DFT results

| Compound | Space group | Method | Calculated electronic band gap [eV] | measured |
|---|---|---|---|---|
| Na₉Sn₄ intermetallic | Cmcm | vdW-DF | 0.0 | - |
| FeSi-type ruthenium monosilicide | P2₁3 | PBE | 0.2 | band gap 0.31 eV (activated resistivity) |